formula & symmetry & system & method & result & measured \\
\hline
orthorhombic Mn$_{4}$ScLuC$_{4}$ & F222 & +2.4% (001) biaxial strain & HSE06 & theoretical bandgap 0.00 eV & - \\
tetragonal HfPb$_{2}$O$_{4}$ & I4/mmm & - & BLYP & ΔE$_{f}$ -2.22 eV atom⁻¹ & - \\
Bi2S2Te & R3m & - & rev-vdW-DF2 & ΔE$_{f}$ -0.40 eV atom⁻¹ & - \\
ZnS & P63mc & at 2.5 GPa & r2SCAN & V/N 19.0 Å3/atom & ZnS (16-layer polytype, P63mc) at ambient pressure: volume 19.78 Å³/atom (diffraction) \\